* monoclinic Sb2S2Se (C2/m, #12), neutral V_{S} center (2-fold site), 30-atom host supercell: rev-vdW-DF2 theoretical largest energy gap near the Fermi level 0.365 eV, theoretical ε(lowest unoccupied) − ε(highest occupied) 0.248 eV [expt.: Sb2S2Se (alloy, Pnma): band gap 1.42 eV (film, optical transmission)]
* rhombohedral Cu4GaTe5(11-20) surface (R3m, #160), thickness t = 4.2 Å: r²SCAN vacuum work function 5.37 eV
* tetragonal Li2MgTiO4 (I-4m2, #119): HSE cell length a 4.014 angstrom, c 8.798 angstrom, D_calc 3.515 g cm⁻³, mean NN distance 1.974 angstrom, closest atom–atom distance 1.901 angstrom
* Zr2BTe (P63/mmc), (11-20) surface, 9.0 Å film: BEEF-vdW vacuum work function 4.15 eV